post-perovskite magnesium metasilicate, uniaxial [010] strain of -1% by RS-DDH -> computed band gap 8.40 eV [expt.: unstrained MgSiO3 (enstatite, Pbca): band gap 8.8 eV (300 K, normal-incidence specular reflectance)]
ordered Ba$_{0.5}$Ca$_{0.5}$I$_{0.25}$Br$_{1.75}$ (#8) by HSE06+D3(BJ) -> computed band gap 4.75 eV
MgBe2P2 (P-3m1) by HSE -> computed band gap 1.27 eV
Pb2Cd2S3Te (Cm) by DFT-LDA (remark: doubtful: it relaxed to a cell whose proportions differ from the given one's by over 8%) -> computed band gap 0.26 eV
Ca$_{4}$Po$_{3}$S (#221) by PBEsol+SOC -> computed band gap 0.72 eV
AuCuPdTi (#119) by WC -> computed band gap 0.00 eV
AlCFe$_{2}$La$_{2}$Si (#8) by HISS -> computed band gap 0.00 eV
WRuPtPd (Pmmm) by HSE -> computed band gap 0.00 eV
I$_{6}$Na$_{2}$Pt (#148) by HSE06+D3(BJ) -> computed band gap 1.62 eV
cubic BaMoO$_{3}$, uniaxial [111] strain of -1% by HSE12s+SOC -> computed band gap 0.00 eV
C$_{3}$Si$_{2}$Ti (#156) by rSCAN -> computed band gap 1.47 eV
SrO (P63/mmc), started as P63/mmc by TM -> computed band gap 2.28 eV [expt.: SrO (Fm-3m): band gap 5.7 eV]
ordered Cd$_{0.5}$Hg$_{0.5}$S (#115), periodic 4/4 multilayer by HSE -> computed band gap 1.03 eV
BaCu$_{3}$O$_{5}$Sr (#38), (001)-plane biaxial strain: -2% by AM05 -> computed band gap 0.00 eV
zinc-blende ZnS (F-43m), +1.6% biaxial strain in the (110) plane, other dimensions held by DD-RSH-CAM -> computed band gap 3.82 eV [expt.: unstrained ZnS (sphalerite, F-43m): band gap 3.6 eV]
CN$_{2}$Ti$_{6}$Zr$_{3}$ (#12) by HSE -> computed band gap 0.00 eV
BeO (I4/m), +4.5% biaxial strain in the (001) plane, other dimensions held by HSE -> computed band gap 7.65 eV [expt.: unstrained BeO (wurtzite, P63mc): band gap 10.6 eV]
Ag$_{2}$CdGeSe$_{2}$Te$_{2}$ (#5) by evGW0@r²SCAN -> computed band gap 0.57 eV
AlHf$_{2}$ (#194) by HSE -> computed band gap 0.00 eV
CaLi$_{4}$N$_{2}$ (#141), in the unit cell of Li$_{4}$SrN$_{2}$ by GGA-PBEsol -> computed band gap 1.07 eV
β-cristobalite-type GeO2 (I-42d) by r²SCAN0 -> computed band gap 6.96 eV [expt.: GeO2 (amorphous): optical gap 5.6 eV (absorption edge, fused glass)]
ordered Hf$_{0.75}$Zr$_{0.25}$Se$_{1.5}$Te$_{0.5}$ (#10) by r²SCAN+D3(BJ) -> computed band gap 0.00 eV
TiPS (P4/nmm), on the lattice of ZrPS by HISS -> computed band gap 0.00 eV
ZrPdAuSn (F-43m), on the lattice of ZrPdCuSn by HSE -> computed band gap 0.00 eV